Computed values

Q: What does GGA-PBE give for B2 TiRu (+2.4% (111) biaxial strain)?
A: The volume per atom is 15.0 Å³ per atom.
Measurements on unstrained TiRu (Pm-3m) find a volume of 14.42 Å³/atom (diffraction).

Q: What does PET-OMat-S (machine-learned potential) give for HfSn2N4 (Pm)?
A: The Hill-averaged shear modulus G_H is 39.13 GPa, the VRH Young's modulus is 102.6 GPa, the polycrystalline Poisson's ratio ν (Hill average) is 0.311, the polycrystalline longitudinal sound velocity is 4.606 km s⁻¹, the polycrystalline transverse sound velocity is 2.411 km s⁻¹ and the Debye temperature (elastic) is 314.6 K.

Q: What does GGA-PBEsol give for fergusonite yttrium niobate (remark: without LO-TO splitting)?
A: The highest-frequency Γ mode without LO–TO splitting is 799 cm^-1.
In experiments on it, the highest zone-centre phonon is 832 cm⁻¹ (M fergusonite (monoclinic), Raman-active modes only, Raman spectroscopy).

Q: What does WC give for CoPd3Ge2Si2 (Pm)?
A: The electronic density of states near the Fermi level (within about 0.2 eV) is 0.293 states/eV per atom.

Task: estimate the GFN1-xTB (tight binding) result for Mo4S7Se (Pm) (+2.25% [010] uniaxial strain) (remark: doubtful: it relaxed to a cell whose proportions differ from the given one's by over 8%).
Answer: volume per atom 18.5 Å³ per atom

Task: estimate the PET-OMat-S (machine-learned potential) result for Cd4Mn2S3Se3 (P3m1).
Answer: ΔH_f -0.57 eV/atom

Q: What does GGA-PBEsol give for a sheet of Cd2SSe?
A: The calculated energy gap is 0.18 eV.

Task: estimate the GGA-PBE result for ScTaO2Te2 (P3m1) (remark: doubtful: it includes the strain energy of another functional's geometry).
Answer: ΔH_f -1.51 eV/atom